hybrid DFT (HSE06) gives the (010) surface of LaZn2GaGe in Imm2 (4.3 Å film) a computed band gap E$_g$ of 0.00 eV.
DFT (PBEsol) gives Hg$_2$Cd$_5$Zn$_3$Se$_2$Te$_8$ in Pm (remark: doubtful: the gap is so narrow that the bands may be crossed or inverted) a computed band gap E$_g$ of 0.02 eV.
DFT (LDA) gives a (11$\bar{2}$0)-oriented AgYS$_2$ surface in P3m1 (t$_{film}$ = 10.0 Å) a computed band gap E$_g$ of 2.04 eV.
HSEsol predicts that the (001) surface of La6ZnGa5 in Immm (7.9 Å film) has a computed band gap E$_g$ of 0.00 eV.
DFT (PBEsol) gives a (010)-oriented AuCa$_2$Ge$_2$ surface in C2/m (t$_{film}$ = 8.9 Å) a computed band gap E$_g$ of 0.00 eV.
hybrid DFT (HSE06) gives a (111)-oriented L12 Ni$_3$Pt surface (t$_{film}$ = 6.2 Å) a computed band gap E$_g$ of 0.00 eV.
hybrid DFT (HSE06) gives a (110)-oriented Ru$_4$Zr$_5$Hf surface in P4/mmm (t$_{film}$ = 6.9 Å) a computed band gap E$_g$ of 0.00 eV.
hybrid DFT (HSE06) gives a (010)-oriented ZnHgS$_2$ surface in Pmc2$_1$ (t$_{film}$ = 13.8 Å) a computed band gap E$_g$ of 1.97 eV.
rSCAN predicts that AlB2-type vanadium diboride in P6/mmm has a computed band gap E$_g$ of 0.00 eV. In experiments on it, the band gap is 0 eV (a metal, no gap).
hybrid DFT (HSE06) predicts that a (110) slab of Zn$_3$PtCa (~10 Å slab cut parallel to {112} of the tetragonal parent structure, with La occupying the outermost Ca sites) has a computed band gap E$_g$ of 0.00 eV.
SG4 predicts that a (110)-oriented Ru$_4$GeSi$_3$ surface in P4/mmm (t$_{film}$ = 10.4 Å) has a computed band gap E$_g$ of 0.00 eV.
hybrid DFT (HSE06) gives a (010) film of Sr2Zn3O5 (about 8 Å thick (on the ordered crystal's own axes)) a computed band gap E$_g$ of 2.93 eV.